{"formula": "orthorhombic Al3GaScN5", "sg": "Imm2", "xc": "r2SCAN meta-GGA", "mean atomic volume [A^3/atom]": 11}
{"formula": "Mo6RuCo", "sg": "Pm-3", "xc": "DFT (PBEsol)", "average DOS within approximately ±0.2 eV of the Fermi level [states/eV per atom]": 1.268, "spin polarization around the Fermi energy [%]": -0.72, "VRH shear modulus G [GPa]": 105.6, "VRH Young's modulus [GPa]": 281.4, "C11 [GPa]": 504.8, "C12 [GPa]": 167.8}
{"formula": "orthorhombic Al6CdZn2W3", "sg": "Fmmm", "xc": "HSE06 hybrid DFT", "mean atomic volume [A^3/atom]": 15}
{"formula": "trigonal ThNa2Sb2", "sg": "P-3m1", "xc": "PBEsol+D4+SOC", "VRH shear modulus G [GPa]": 20.50, "VRH Young's modulus [GPa]": 52.47, "C11 [GPa]": 72.05, "C12 [GPa]": 26.33, "C13 [GPa]": 27.58}
{"formula": "monoclinic SnInCdMgSr", "sg": "C2", "xc": "rMS-RPBEl", "mean atomic volume [A^3/atom]": 28}
{"formula": "rhombohedral CuPtSr2", "sg": "R3m", "xc": "optB88-vdW", "mean atomic volume [A^3/atom]": 31}
{"formula": "MoGeSi", "sg": "Cmmm", "xc": "HSE06 hybrid DFT", "remark": "without LO-TO splitting", "ω_max(Γ) [cm⁻¹]": 406}
{"formula": "cubic PbRhTiLi", "sg": "F-43m", "case": "pressurized to 5 GPa", "xc": "r2SCAN+rVV10", "mean atomic volume [A^3/atom]": 15}
{"formula": "cubic AlNi2Si", "sg": "Fm-3m", "xc": "SevenNet-l3i5 (machine-learned potential)", "bulk modulus K [GPa]": 204}
{"formula": "hexagonal AlAgO2", "sg": "P63/mmc", "case": "+0.75% isotropic strain within the (11-20) plane", "xc": "GAM", "mean atomic volume [A^3/atom]": 12, "experiment": "unstrained AlAgO2 (P63/mmc): volume 11.09 Å³/atom (diffraction)"}
{"formula": "6H-SiC", "sg": "P63mc", "case": "+2.4% biaxial strain in the (0001) plane, other dimensions held", "xc": "WC", "strain energy [meV per atom]": 21.23, "average in-plane stress (tensile positive) [GPa]": 13.10}
{"formula": "GaAl6As5P2", "sg": "R3m", "xc": "DFT (PBEsol)", "C13 [GPa]": 39.51, "C33 [GPa]": 148.5, "C44 [GPa]": 36.72, "νH": 0.267, "estimated Vickers hardness (empirical correlation) [GPa]": 6.319, "polycrystalline longitudinal elastic wave velocity vl [km s⁻¹]": 6.060}
{"formula": "orthorhombic Al3CuRu2", "sg": "Cmmm", "xc": "SevenNet-l3i5 (machine-learned potential)", "VRH shear modulus G [GPa]": 63.46, "VRH Young's modulus [GPa]": 170.9, "νH": 0.346, "polycrystalline longitudinal elastic wave velocity vl [km s⁻¹]": 6.149, "polycrystalline transverse sound velocity [km s⁻¹]": 2.982, "ΘD (elastic) [K]": 419.6}
{"formula": "hexagonal Au2ScHgSi2", "sg": "P-6m2", "xc": "r2SCAN meta-GGA", "cell parameter a [Å]": 4.227, "length of lattice vector c [Å]": 7.161, "density [g/cm³]": 10.43, "average nearest-neighbor distance ⟨dNN⟩ [Å]": 2.630, "smallest first-neighbour distance of silicon [Å]": 2.513, "distance from Si to its farthest first-shell neighbor [Å]": 2.762}
{"formula": "tetragonal CuIr2Hf3", "sg": "P4/mmm", "xc": "optB86b-vdW", "average DOS within approximately ±0.2 eV of the Fermi level [states/eV per atom]": 0.638}
{"formula": "thortveitite-type V2Cd2O7", "xc": "r2SCAN meta-GGA", "ΘD (elastic) [K]": 348.9}